- Au1 Cu2 Pt1 [Fm-3m]: DFT (r2SCAN) minimum copper–gold bond distance d_min 2.62 Å, minimum platinum–copper bond distance d_min 2.62 Å
- Sc5Ir6Zn [Immm]: DFT (r2SCAN) (remark: metallic, and in good metals electrons carry most of the heat) B/G ratio 2.22, longitudinal sound velocity 4.86 km/s, transverse speed of sound 2.57 km/s, vm 2.88 km/s, T_Debye 340 K, κL,min 0.88 W/m·K
- Ce3YS4 [Pm-3m]: DFT (r2SCAN) magnetic moment 0.0 Bohr magnetons per atom
- Al1 Fe2 Ni1 [P4/mmm]: DFT (r2SCAN) magnetic moment 1.3 Bohr magnetons per atom; vs measured: Al1 Fe2 Ni1 (inverse Heusler, Hg2CuTi type, F-43m): saturation moment per atom 1.115 μB (SQUID magnetometry)
- C7H8MnN4O3 [P-1]: r2SCAN+rVV10 average Bader volume per Mn atom 10.1 Å^3, average Bader volume per C atom 9.3 Å^3, average Bader volume per O atom 15.8 Å^3, average Bader volume per N atom 13.2 Å^3, average Bader volume per H atom 4.4 Å^3
- Sr4SnSi3 [Pmm2]: DFT (r2SCAN) bulk elastic modulus 43 GPa
- Mo1 Nb1 O6 V1 [C2/c]: hybrid DFT (HSE06) largest magnitude of the magnetisation integrated over one V-centred atomic sphere 1.50 μB, largest magnitude of the magnetisation integrated over one Mo-centred atomic sphere 1.16 μB
- Al5 Ir4 Pt1 [P4/mmm]: DFT (r2SCAN) modulus of rigidity 108 GPa, Young modulus 281 GPa, Poisson's ratio ν 0.30, mass density 13.4 g/cm^3, bulk modulus B 238 GPa, universal anisotropy 0.74
- Cl8 Li5 V1 [Cmmm]: r2SCAN+U electron effective mass mn* (density of states) 12 mₑ, Nc at 300 K 1e+21 per cm³, energy distance to the next-lowest conduction band with the same spin orientation 1.15 eV, valence-band hole effective mass 33 mₑ, hole density-of-states effective mass 18 mₑ, effective density of states in the valence band at 300 K 1.9e+21 per cm³
- W2Ru5Ir [Amm2]: DFT (r2SCAN) plasma energy 4.94 eV, rms electron group velocity at EF 4.31 ×10⁵ m/s, product of resistivity and mean free path 9.64 ×10⁻¹⁶ Ω m², minimum plasma energy ħω_p 4.43 eV, largest intraband plasma frequency 5.69 eV, ρλ product along the best axis 6.89 ×10⁻¹⁶ Ω m²
- Co1 La4 Sb2 [I4/mmm]: r2SCAN+rVV10 absorptive part of the interband relative permittivity at 3 eV 12, absorptive part of the interband relative permittivity at 5 eV 11
- C20H40Cl2CoN8O6 [P-1]: r2SCAN+rVV10 electron effective mass mn* (density of states) 9.8 mₑ, Nc at 300 K 7.6e+20 per cm³, energy distance to the next-lowest conduction band with the same spin orientation 1.44 eV, exchange splitting between the conduction band minima of the two spin channels 1.77 eV, hole density-of-states effective mass 12 mₑ, effective density of states in the valence band at 300 K 9.9e+20 per cm³
- YScPdAu [F-43m]: DFT (r2SCAN) Au 5d electron count per atom (filled states) 9.6, barycentre of the filled part of the Au 5d band referenced to the Fermi energy -5.31 eV
- La2WCrC3 [Cm]: DFT (r2SCAN) log-log slope of magnetic moment versus volume 3.37, bulk modulus B 115 GPa
- K2 O12 Sr1 V4 [P4/nbm]: DFT (r2SCAN) bulk modulus B 43.3 GPa
- C8H6O4 [P21/c]: r2SCAN+rVV10 mean atomic volume 9 Å³ per atom; vs measured: volume 9.52 Å³/atom (173 K, diffraction)